First-principles data

r2SCAN run on Cu2RhMg3 (P4/mmm) finished: average volume per atom = 15.0 Å³/atom
r2SCAN+SOC run on ScZrGe4 (F-43m) finished: average volume per atom = 18.5 Å³/atom
PBEsol run on monoclinic cobalt diarsenide, +0.5% uniaxial strain along [010] finished: average volume per atom = 15.1 Å³/atom [experiment: unstrained CoAs2 (P21/c): volume = 15.42 Å³/atom (diffraction)]
r2SCAN run on BaB2GeO6 (R-3), +1.5% uniaxial strain along [0001] finished: average volume per atom = 11.8 Å³/atom
PBEsol run on ThCa2Te4 (Cmmm) finished: average volume per atom = 35.4 Å³/atom
HSE06 run on aluminium diboride (P6/mmm) finished: average volume per atom = 8.5 Å³/atom
r2SCAN run on ordered Sc0.5In0.25Al0.25N (C2/m), -2.4% uniaxial strain along [100] finished: average volume per atom = 10.8 Å³/atom
r2SCAN-L run on Y2S2Te (P-3m1) finished: average volume per atom = 26.3 Å³/atom